At the r2SCAN meta-GGA level, cadmium tantalum oxide (Cd$_{2}$Ta$_{2}$O$_{7}$) [C2/m] shows an atomic volume of 16 Å3/atom. Measurements on Cd2Ta2O7 (Fd-3m) find a volume of 12.71 Å³/atom (diffraction).
At the SevenNet-0 (machine-learned potential) level, ZrTaNb intermetallic [P3m1] ((0001) plane strained biaxially by -2.4%) shows an atomic volume of 19 Å3/atom.
According to r2SCAN meta-GGA, Ag$_{3}$Cu$_{5}$ intermetallic [P2/m] has an atomic volume of 14 Å3/atom.
According to DFT (PBEsol), iron aluminum silicide (Fe$_{5}$Al$_{4}$Si) [P4/mmm] has an atomic volume of 11 Å3/atom.
At the GFN1-xTB (tight binding) level, lead germanide (PbGe$_{9}$) [I$\bar{4}$m2] ((100) plane strained biaxially by +1%) shows an atomic volume of 26 Å3/atom.
At the r2SCAN+D3(BJ) level, C$_{34}$H$_{42}$N$_{6}$NiS$_{4}$ [P$\bar{1}$] (at p = 1.5 GPa) shows an atomic volume of 9 Å3/atom. Experiment gives C34H42N6NiS4 (P-1) at ambient pressure a volume of 10.96 Å³/atom (296 K, diffraction).
According to r2SCAN+D3(BJ)-ATM, thiourea (CH4N2S) phase VI [Pnma] (at 4 GPa) has an atomic volume of 9 Å3/atom.
According to vdW-DF2, FeMoS$_{4}$Cl [P4/nmm] has an atomic volume of 27 Å3/atom.